* C4H10DyN3O12 in P-1: hybrid DFT (HSE06) (remark: 4f levels left out) calculated E_gap 5.19 eV
* CrSb(PO4)2 in P21/m, #11: hybrid DFT (HSE06) calculated E_gap 4.09 eV
* FrSb2S4 in P-1, #2: hybrid DFT (HSE06) calculated E_gap 1.96 eV
* KPF6 in Fm-3m, #225: hybrid DFT (HSE06) calculated E_gap 9.52 eV
* RbAtBr2 in R-3m, #166: hybrid DFT (HSE06) calculated E_gap 2.73 eV
* SrNi4P6 in C2/c: hybrid DFT (HSE06) calculated E_gap 0.60 eV
* C10H12N2O5S in P21, #4: hybrid DFT (HSE06) calculated E_gap 4.93 eV
* NaSbF6 in Fm-3m, #225: hybrid DFT (HSE06) calculated E_gap 7.71 eV
* InTiVBr6 in C2, #5: hybrid DFT (HSE06) calculated E_gap 1.85 eV
* Ba2MgB6O12 in R-3, #148: GW (G₀W₀@r²SCAN) calculated E_gap 8.55 eV [expt.: optical gap = 6.97 eV (single crystal, UV transmission cut-off)]
* YUAsO in P4/nmm, #129: DFT (r2SCAN) calculated E_gap 0.00 eV
* La7YCo3 in P3m1, #156: DFT (r2SCAN) calculated E_gap 0.00 eV